DFT results

Ca2MnHfO6 (P21/c) by r2SCAN+U and HSE06 => ε(0) 23
K3NpO4(OH)2·2H2O (P21/c) by r²SCAN => ε(0) 6
tetragonal AgIn4GaSe8 (P-42m) by r2SCAN and r2SCAN+rVV10 => ε(0) 11
monoclinic strontium metaniobate (C2/m) by r²SCAN => ε(0) 15 [expt.: SrNb2O6 (P21/c): static permittivity = 28 (polycrystal, 92% dense, 295 K, dielectric spectroscopy)]
triclinic Bi4MgO8 (P-1) by r²SCAN => ε(0) 47
triclinic MgSnF4 (P-1) by r²SCAN => ε(0) 26
triclinic Ba(OH)I·4H2O (P-1) by r2SCAN and r2SCAN+rVV10 => ε(0) 8
triclinic CaZnFe(AsO4)2(O2) (P-1) by r2SCAN+U and HSE06 => ε(0) 13